Calculated properties

DFT (r2SCAN) gives Ag5PS4Cl2 (#38) a mean atomic volume of 21.5 Å^3/atom. In experiments on it, the volume is 21.53 Å³/atom (diffraction).
PET-MAD-S 1.6 (machine-learned potential) predicts that Sn3GeSi2N8 (#6) has a mean atomic volume of 13.5 Å^3/atom.
LAK predicts that lithium lanthanum molybdenum oxide (LiLaMo2O8) (#82) (pressure: 8 GPa) has a mean atomic volume of 12.5 Å^3/atom.
DFT (r2SCAN) predicts that Mo (Fm-3m) has a mean atomic volume of 15.9 Å^3/atom. In experiments on Mo (Im-3m), the volume is 15.58 Å³/atom (diffraction).
PET-OMAD-S+D3(BJ) (machine-learned potential) gives wurtzite CdSe a mean atomic volume of 27.3 Å^3/atom. Experiment gives it a volume of 28.05 Å³/atom (diffraction).
DFT (PBE) gives Mg2SSe (P3m1) (at 4 GPa) a mean atomic volume of 23.2 Å^3/atom.
PET-OMat-S (machine-learned potential) predicts that CsCl-type ZnLa (Pm-3m) has a mean atomic volume of 26.6 Å^3/atom. Measurements on it find a volume of 26.37 Å³/atom (diffraction).
CHGNet 0.3.0 (machine-learned potential) gives γ-Ag5Zn8 (uniaxial [111] strain of -3%) a mean atomic volume of 16.1 Å^3/atom. As measured, unstrained Ag5Zn8 (I-43m) has a volume of 15.62 Å³/atom (diffraction).
PBE+D3(BJ) predicts that Zn4SnSiO8 (#216) has a mean atomic volume of 10.8 Å^3/atom.
rigid-ion Morse (force field) gives TiSi3O8 (#122) (ordered variant in I212121) a mean atomic volume of 18.4 Å^3/atom.
DFT-LDA gives alpha-Ta2C ((0001) biaxial strain, ε = -1.5%) a mean atomic volume of 13.1 Å^3/atom. When unstrained Ta2C (P-3m1) is measured, the volume is 13.77 Å³/atom (293 K, diffraction).
DFT (r2SCAN) gives AlBSb2 (#160) (pressure: 3 GPa) a mean atomic volume of 22.9 Å^3/atom.